Calculated properties

indium monoselenide (InSe) [I4/mcm, No. 140], -3% uniaxial strain along [001]
functional: DFT (r2SCAN)
cell volume per atom: 27.9 A^3/atom

orthorhombic antimony selenide [Pnma, No. 62], -2.25% biaxial strain in the (100) plane
functional: rev-vdW-DF2
cell volume per atom: 26.9 A^3/atom
expt.: unstrained Sb2Se3 (Pnma): volume = 27.09 Å³/atom (diffraction)

PtCoO2 [R-3m]
functional: DFT (PBEsol)
cell volume per atom: 10.1 A^3/atom

ordered Ga₁.₅Al₀.₅PBi [Amm2, No. 38]
functional: revPBE
cell volume per atom: 27.2 A^3/atom

BaHg [Pm3̄m, No. 221]
functional: DFT (r2SCAN)
cell volume per atom: 35.9 A^3/atom

2H-gallium antimonide
functional: PBEsol+D3(BJ)
cell volume per atom: 27.6 A^3/atom

Al₂AsInSb₂ [I4̄m2, No. 119]
functional: PET-MAD-S 1.6 (machine-learned potential)
cell volume per atom: 28.8 A^3/atom

rutile titanium dioxide [P4₂/mnm, No. 136], +3% uniaxial strain along [001]
functional: DFT (PBEsol)
cell volume per atom: 10.4 A^3/atom
expt.: unstrained TiO2 (P42/mnm): volume = 10.39 Å³/atom (300 K, diffraction)

AgSn [P4/mmm, No. 123]
functional: CHGNet 0.3.0 (machine-learned potential)
cell volume per atom: 22.5 A^3/atom

CrMo₃N₄ [P2/m, No. 10], +1% biaxial strain in the (001) plane
functional: DFT (PBE)
remark: doubtful
cell volume per atom: 9.8 A^3/atom

ordered In₀.₅Al₀.₅P₀.₅Sb₀.₅ [Pmm2, No. 25], +2.25% uniaxial strain along [100]
functional: PET-OMat-S (machine-learned potential)
cell volume per atom: 28.3 A^3/atom

AgInMn₂Te₄ [I4̄2m, No. 121]
functional: DFT (PBE)
cell volume per atom: 32.4 A^3/atom